GGA-PBE predicts that Al substituting for Ge in GeSiO4 in C2221 (1 in 4) has a calculated maximum gap around the Fermi energy of 4.421 eV and a calculated E_LUMO − E_HOMO of 0.067 eV.

r2SCAN+D3(BJ) predicts that TiSn₂Se₆ in P-3m1 has a calculated maximum gap around the Fermi energy of 0.325 eV and a calculated E_LUMO − E_HOMO of 0.325 eV.

HSE06@PBE predicts that a P-on-O substitution (site 3 of 4) in ZnSiO₃ in Imm2 (1/30 substitution) has a calculated maximum gap around the Fermi energy of 1.636 eV, a calculated E_LUMO − E_HOMO of 1.636 eV, a net spin magnetization integrated over the cell of 1 Bohr magnetons and a maximum spin magnetic moment on a single atom of 0.251 Bohr magnetons.

HSE06@PBE gives Na₂BiNbO₆ in R3 a calculated maximum gap around the Fermi energy of 2.702 eV and a calculated E_LUMO − E_HOMO of 2.702 eV.

GGA-PBEsol gives a neutral vacant F site in cubic RbCdF₃ in Pm-3m (40-site supercell) a calculated maximum gap around the Fermi energy of 2.247 eV and a calculated E_LUMO − E_HOMO of 0.000 eV.

HSE06@PBE gives In substituting for Pd in Pd3P2S8 in P-3m1 (11.1% In) a calculated maximum gap around the Fermi energy of 1.421 eV, a calculated E_LUMO − E_HOMO of 0.627 eV, a net spin magnetization integrated over the cell of 1 Bohr magnetons and a maximum spin magnetic moment on a single atom of 0.167 Bohr magnetons. When Pd3P2S8 (P-3m1) is measured, the optical gap is 2.0 eV (roughly, at 300 K, from a Tauc plot of transmittance, on an exfoliated single crystal).

HSE gives In₂GaP₃ in P3m1 a calculated maximum gap around the Fermi energy of 1.431 eV and a calculated E_LUMO − E_HOMO of 1.431 eV.

HSE predicts that rock-salt SrS in Fm-3m has a calculated maximum gap around the Fermi energy of 3.481 eV and a calculated E_LUMO − E_HOMO of 3.481 eV. In experiments on it, the band gap is 4.1 eV (298 K).

GGA-PBEsol gives a neutral vacant Si site in TiSi₂O₆ in C222 (36-site supercell) a calculated maximum gap around the Fermi energy of 2.622 eV and a calculated E_LUMO − E_HOMO of 2.622 eV.

GGA-PBEsol predicts that a Cu-on-Zn substitution (site 1 of 2) in CdZn₂Te₃ in P6₃mc (1/12 substitution) has a calculated maximum gap around the Fermi energy of 0.700 eV and a calculated E_LUMO − E_HOMO of 0.000 eV.

GGA-PBEsol predicts that InGaO₃ in R-3 has a calculated maximum gap around the Fermi energy of 1.669 eV and a calculated E_LUMO − E_HOMO of 1.669 eV. In experiments on InGaO3 (β-Ga2O3 type, C2/m), the band gap is 3.3 eV (approximate).

GGA-PBE predicts that a neutral vacant Te site (site 2 of 3) in Zn₂SeTe in P3m1 (36-site supercell) has a calculated maximum gap around the Fermi energy of 0.693 eV and a calculated E_LUMO − E_HOMO of 0.693 eV. In the lab, undoped ZnSe0.5Te0.5 (alloy, F-43m) shows a band gap of 2.12 eV.

r²SCAN predicts that Ga substituting for Si (site 1 of 5) in SnGeSi14 in P-42m (1 in 28) has a calculated maximum gap around the Fermi energy of 0.361 eV and a calculated E_LUMO − E_HOMO of 0.000 eV.

GGA-PBE predicts that neutral Ga on the Al site (site 1 of 3) in GaAlN₂ in Cm (24-site supercell) (remark: doubtful) has a calculated maximum gap around the Fermi energy of 2.921 eV.

GGA-PBEsol predicts that Ga substituting for Al (site 4 of 4) in Al4As3Sb in Cm (under +1.2% of biaxial strain in the (10-10) plane (on the ordered crystal's own axes), 1 in 16) has a calculated maximum gap around the Fermi energy of 0.223 eV and a calculated E_LUMO − E_HOMO of 0.223 eV.

AM05 predicts that Sn4S5Se3 in R3m has a calculated maximum gap around the Fermi energy of 0.647 eV and a calculated E_LUMO − E_HOMO of 0.647 eV. In the lab, SnS1.25Se0.75 (alloy, P-3m1) shows an optical gap of 1.71 eV (300 K, piezoreflectance).

GGA-PBEsol predicts that a P-on-S substitution in a sheet of Ge₂SSe (doped with 25% phosphorus, biaxially strained in-plane by -1.2%) has a calculated maximum gap around the Fermi energy of 0.869 eV and a calculated E_LUMO − E_HOMO of 0.000 eV.

mBJ gives a Li-on-Mg substitution (site 1 of 2) in clinoenstatite-type MgGeO₃ (25% Li-doped) a calculated maximum gap around the Fermi energy of 2.561 eV and a calculated E_LUMO − E_HOMO of 1.828 eV. Measurements on undoped MgGeO3 (Pbca) find an optical gap of 5.68 eV (polycrystal, 295 K, diffuse reflectance).

PBEsol+D3(BJ) predicts that neutral Li at an interstitial site in willemite-II Si₃N₄ (28-site supercell) has a calculated maximum gap around the Fermi energy of 2.771 eV and a calculated E_LUMO − E_HOMO of 0.000 eV. In experiments on undoped Si3N4 (amorphous), the band gap is 5.0 eV (approximate value).

HSE06@PBE predicts that ZnO in I4/mmm (at a (001) biaxial strain of -0.8%) has a calculated maximum gap around the Fermi energy of 2.644 eV and a calculated E_LUMO − E_HOMO of 2.644 eV. Measurements on unstrained ZnO (hexagonal, P63mc) find a band gap of 3.3 eV.

GGA-PBEsol predicts that a neutral vacant Al site in Sc₂AlN₃ in P-3m1 (24-site supercell) has a calculated maximum gap around the Fermi energy of 0.659 eV and a calculated E_LUMO − E_HOMO of 0.000 eV.

GGA-PBEsol gives ScGa₂AlN₄ in P3m1 a calculated maximum gap around the Fermi energy of 2.391 eV and a calculated E_LUMO − E_HOMO of 2.391 eV.

GGA-PBE gives neutral Cu at an interstitial site in Ca₆PBiCl₆ in P4/mmm (28-site supercell) a calculated maximum gap around the Fermi energy of 1.774 eV and a calculated E_LUMO − E_HOMO of 0.000 eV.

HSE predicts that SnSi₇C₈ in Pm has a calculated maximum gap around the Fermi energy of 2.367 eV and a calculated E_LUMO − E_HOMO of 2.367 eV.